Computed values

[derived from HSE06, and from the study of self-trapping (r²SCAN, with the carrier's self-interaction removed), with any spin-orbit correction] strontium yttrium niobate (space group P21/c): calculated bandgap with any SOC correction, minus the depth of the electron polaron level = 3.68 eV
[r²SCAN+rVV10] Cu6ZnGe (space group P4/mmm): G = 48 GPa, Young's modulus E = 131 GPa
[r²SCAN] spinel zinc thioaluminate: mass per unit volume = 3.27 g/cm^3, decomposition energy (negative if stable) = -27 meV per atom, atomisation energy per atom = 4.12 eV/atom [observed: density 3.306 g/cm³ (spinel, calculated from lattice parameter)]
[HSE] zinc cyanamide (space group I-42d): calculated Eg^dir = 5.30 eV
[GGA-PBEsol] MgGa2SiN4 (space group I-42m): magnetic moment = 0.0 Bohr magnetons per atom
[r²SCAN] Bi15Mg32NbO72 (space group P3): formation energy from the elements = -2.1 eV/atom
[r²SCAN] Mg2Ag3Ga (space group Cmmm), interstitial Be: binding energy of a single interstitial Be atom = -1.39 eV, change in cell volume induced by one extra beryllium atom = 17.6 Å³, change in total magnetic moment of the cell on adding one Be atom = 0.00 μ_B
[r²SCAN] Hf7IrO16 (space group P1) (remark: the magnetic order is undecided): magnetic moment = 0.0 Bohr magnetons per atom
[r²SCAN] AcS (space group Fm-3m): volume per atom = 28 Å^3/atom
[r²SCAN+U] cobalt antimonate (space group P-31m): formation energy from the elements = -1.6 eV/atom
[the study of adsorption in HSE06+D4 (starting from r²SCAN's structures)] ordered ZnSn0.5Si0.5N2 (space group Pmn21), (010)-oriented surface: adsorption energy E_ads of CO calculated using HSE06 with the D4 dispersion correction = -0.52 eV
[r²SCAN] GdNi (space group Cmcm): volume per atom = 20 Å^3/atom [observed: volume 20.62 Å³/atom (diffraction)]
[HSE] MgZn4Se5 (space group I-4): calculated Eg^dir = 2.71 eV
[HSE] MgZnSeS (space group R3m): calculated bandgap energy = 3.0 eV
[r²SCAN+rVV10] rock-salt SnSe (space group Fm-3m), (100) surface: E_surf = 0.3 J m-2
[r²SCAN+rVV10] CaMgPb (space group Pnma), (112)-oriented surface: electron work function = 3.7 eV
[r²SCAN+rVV10] SnSe2S (space group P21/m): magnetic moment = 0.0 Bohr magnetons per atom
[r²SCAN+rVV10] Sr2RhCu (space group R3m): magnetic moment = 0.0 Bohr magnetons per atom
[r²SCAN+rVV10, against HSE06's band edges] In8SbAs7 (space group F-43m), interstitial H: H⁺ interstitial formation energy at the valence band edge = 1.36 eV
[r²SCAN+rVV10] elpasolite Cs2NaScF6 (space group Fm-3m): magnetic moment = 0.0 Bohr magnetons per atom
[r²SCAN] Ta18PtGe11 (space group C2): calculated bandgap energy = 0.0 eV
[r²SCAN] Mn5Fe5Ga2 (space group C2/m), (20-1) surface: E_surf = 1.8 J m-2
[r²SCAN] MgCdO2 (space group I-42d): K0 = 115 GPa
[r²SCAN+rVV10] MgSnAsP (space group I212121), (110)-oriented surface (remark: about 0.3 eV less on a face of like energy): EA (semi-local DFT) = 4.09 eV, ionization potential (semilocal DFT) = 5.48 eV